Calculated properties

## Cs2Hg3S4 (Ibam)
PBEsol results
lattice constant a: 6.296 Å
b-axis lattice constant: 11.56 Å
unit-cell edge length c: 14.19 Å
measured: a = 6.278, b = 11.601, c = 14.431 Å (293 K, diffraction, on the paper's own axes)

## wurtzite aluminium nitride (No. 186), (10-10) surface, d_slab = 13.5 Å
PBE+D3 results
remark: doubtful: it includes the strain energy of another functional's geometry
surface energy per unit area: 2.71 J/m^2

## InGaAl4N6 (Cm), neutral H interstitial, 36-atom cell
revTPSS results
largest atomic spin magnetic moment: 0.156 μ_B

## carborundum (No. 187), Si(C)^{0} defect (site 1 of 2), supercell size: 36 atoms
rev-vdW-DF2 results
calculated widest DOS gap near the Fermi level EF: 1.097 eV
calculated E_LUMO − E_HOMO: 1.097 eV
measured: undoped SiC (hexagonal, P63mc): band gap = 2.86 eV (single crystal)

## Ga2AlBAs4 (No. 156)
HSE06 results
calculated Eg: 0.60 eV

## SnSi7 (No. 146), V(Sn)^{0} defect, supercell size: 32 atoms
LDA results
largest atomic spin magnetic moment: 0.000 μ_B

## LaFeSi (P4/nmm)
PBEsol results
mean atomic volume: 19.2 Å^3/atom

## ZrTiSi2 (No. 31), (100) surface, d_slab = 7.4 Å
PET-OMAD-S (machine-learned potential) results
surface energy per unit area: 2.04 J/m^2

## CdZnSSe (P3m1), Ga substituting for Cd (site 1 of 3), 1 in 9
LDA results
substitution energy: 0.92 eV

## PtNiSiGe (No. 4), (001) surface, d_slab = 14.1 Å
r2SCAN results
work function: 4.87 eV

## PtPdGeSi (No. 26), V(Pd)^{0} defect, 32 atoms per supercell, pure elements as reference
r2SCAN results
E_f: 1.67 eV

## monoclinic gallia, (100) surface, d_slab = 11.9 Å
HSE06@PBE results
ionization energy: 8.39 eV

## WGeSi (I4mm), (110) surface, 4.6 Å film
PBEsol results
mean nearest-neighbour distance: 2.530 Å
geometric slab thickness excluding atomic radii: 2.931 Å
separation of the closest pair of atoms: 2.479 Å

## WMoSe4 (No. 187), Ta(Mo) defect, site fraction 1/4
PET-OMat-S (machine-learned potential) results
remark: doubtful: it includes the strain energy of another functional's geometry
substitution energy: -0.38 eV

## CuPt-ordered InGaSb2 (R3m), (11-20) surface, 6.7 Å film
PBEsol results
mean nearest-neighbour distance: 2.692 Å
geometric slab thickness excluding atomic radii: 5.163 Å
separation of the closest pair of atoms: 2.634 Å

## VAlBi (No. 151), (0001) surface, d_slab = 4.8 Å
PBE results
net spin moment: 0.06 μB/atom

## NbWSe3Te (P3m1)
r2SCAN results
remark: doubtful
D(E) averaged from about 0.4 eV below to about 0.4 eV above EF: 0.425 states/eV per atom

## In3PAs2 (I-4m2), neutral As vacancy, under -1.5% of biaxial strain in the (001) plane, 30-atom cell, from the pure elements
PBE results
remark: doubtful: it includes the strain energy of another functional's geometry
E_f: 1.80 eV

## GaAl5As2P4 (Pm)
LDA results
remark: doubtful
conduction-band effective mass: 0.33 m₀

## Cd3ZnTe3Se (R3m)
RPBE results
remark: doubtful: it includes the strain energy of another functional's geometry
ΔE_mix vs. P-43m Cd3ZnTe4 and P-43m Cd3ZnSe4: 10.68 meV atom⁻¹

## MgSn, (100)-oriented film, approximately 11 Å thick, indexed in the ordered unit cell, with Cd on the outermost Mg sites
PBE+SOC results
remark: doubtful
D(E) averaged from about 0.2 eV below to about 0.2 eV above EF: 0.366 states/eV per atom

## perovskite barium tin oxide
PBEsol results
lattice constant a: 4.131 Å
measured: a = 4.109 Å (cubic perovskite)

## BaLa2HfO6 (No. 14), (001) surface, d_slab = 17.4 Å
WC results
remark: doubtful: it includes the strain energy of another functional's geometry
surface energy per unit area: 1.13 J/m^2

## In2PSb (No. 160), (11-20) surface, d_slab = 4.4 Å
PBE results
electron affinity: 3.38 eV